{"compound": "AgAlB4C4", "space_group": "No. 10", "method": "HSE06", "calculated band gap [eV]": 0.69}
{"compound": "1T-PtSe2", "space_group": "P-3m1", "method": "PBE+D3(BJ)", "remark": "doubtful", "average Fermi velocity [10⁵ m/s]": 4.274}
{"compound": "MnBr2", "space_group": "C2/m", "system": "at 1.5 GPa", "method": "r²SCAN+rVV10", "total magnetic moment per atom [μB per atom]": 0.00}
{"compound": "ordered Sc0.8Al0.1In0.1N", "space_group": "No. 166", "method": "PET-OMAD-S (machine-learned potential)", "remark": "without LO-TO splitting", "highest phonon wavenumber at q = 0 (without LO–TO splitting) [cm-1]": 659}
{"compound": "GeMgN2", "space_group": "No. 156", "method": "PBE", "lowest Γ-point phonon frequency excluding acoustic modes (imaginary reported as negative) [cm-1]": 157.2}
{"compound": "ScB5N6", "space_group": "P-6m2", "system": "on the lattice of AlB5N6", "method": "PBE+D3(BJ)", "mean nearest-neighbour distance [Å]": 1.525, "mean Sc-site bond distance (CN = 3) [Å]": 1.525}
{"compound": "KLaO6Zr2", "space_group": "No. 51", "system": "(001) in-plane biaxial strain of -1.5%", "method": "CHGNet 0.3.0 (machine-learned potential)", "cell volume per atom [Å³ per atom]": 14.2}
{"compound": "Ca2O7Zn5", "space_group": "No. 160", "method": "vdW-DF-cx", "E_form [eV per atom]": -2.03}
{"compound": "GeSiO3", "space_group": "Pm-3m", "method": "PBEsol", "cell volume per atom [Å³ per atom]": 9.1}
{"compound": "KCuH3", "space_group": "I4/mcm", "system": "+3% biaxial strain in the (001) plane", "method": "PET-OMAD-S (machine-learned potential)", "remark": "without LO-TO splitting", "highest phonon wavenumber at q = 0 (without LO–TO splitting) [cm-1]": 1617}
{"compound": "κ-AlCFe3", "method": "r2SCAN", "total magnetic moment per atom [μB per atom]": 0.97}
{"compound": "GaIn2Se3", "space_group": "No. 71", "method": "PET-MAD-S 1.6 (machine-learned potential)", "B0 [GPa]": 45}
{"compound": "β-Co", "system": "AFM, alternating (001) planes", "lab value": "Co (cubic close-packed (fcc), nanocrystalline, Fm-3m): ordered moment 1.8 μB (film, 21.6 nm, for Co, 300 K, SQUID magnetometry)", "method": "PW91", "D(E) averaged from about 0.4 eV below to about 0.4 eV above EF [states/eV per atom]": 2.301, "max. atomic spin moment ms [μB]": 0.000}
{"compound": "CuPt-ordered In0.5Ga0.5Sb", "space_group": "No. 160", "method": "PBEsol", "lowest Γ-point phonon frequency excluding acoustic modes (imaginary reported as negative) [cm-1]": 34.73}
{"compound": "Pb3S5SnZn", "space_group": "No. 107", "method": "PBEsol", "remark": "doubtful: the gap is so narrow that the bands may be inverted", "mh* (harmonic average over directions) [m_e]": 0.306}
{"compound": "CdS2SeZn2", "space_group": "No. 44", "method": "PET-MAD-S 1.6 (machine-learned potential)", "E_form [eV per atom]": -0.90}
{"compound": "Zr3Mo3CN5", "space_group": "P3m1", "method": "PBE", "calculated band gap [eV]": 0.00}
{"compound": "MgSn3S4", "space_group": "R-3m", "method": "MACE-MPA-0 (machine-learned potential)", "E_form [eV per atom]": -0.62}
{"compound": "BiGaO3", "space_group": "No. 167", "method": "PBE", "mh* (harmonic average over directions) [m_e]": 0.987}
{"compound": "BiSe4V", "space_group": "No. 187", "system": "(0001) in-plane biaxial strain of +1.5%", "method": "PBE+D3(BJ)", "D(E) averaged from about 0.2 eV below to about 0.2 eV above EF [states/eV per atom]": 0.555, "spin polarization near EF [%]": 4.92, "max. atomic spin moment ms [μB]": 1.017, "energy relative to the unstrained structure [meV/atom]": 2.755, "half-trace of the in-plane stress tensor (compression negative) [GPa]": 1.192}
{"compound": "C4Ta3Ti", "space_group": "No. 47", "method": "optB88-vdW", "cell volume per atom [Å³ per atom]": 10.9}
{"compound": "Ba2FeNbO6", "space_group": "No. 38", "system": "(001) in-plane biaxial strain of -1.5%, no out-of-plane cell relaxation", "method": "PBE", "D(E) averaged from about 0.2 eV below to about 0.2 eV above EF [states/eV per atom]": 0.254, "spin polarization near EF [%]": -46.83, "max. atomic spin moment ms [μB]": 3.466, "energy relative to the unstrained structure [meV/atom]": 5.643, "half-trace of the in-plane stress tensor (compression negative) [GPa]": -4.114}
{"compound": "AlCuO2", "space_group": "No. 33", "system": "(010) in-plane biaxial strain of +3%, no out-of-plane cell relaxation", "lab value": "unstrained AlCuO2 (delafossite 3R, R-3m): hole mass 0.6 m_e (single crystal, in the basal plane, 300 K, ARPES)", "method": "WC", "remark": "doubtful", "mh* (harmonic average over directions) [m_e]": 6.088}
{"compound": "CuCd3Zn4O8", "space_group": "Cm", "method": "MACE-MPA-0 (machine-learned potential)", "B0 [GPa]": 106}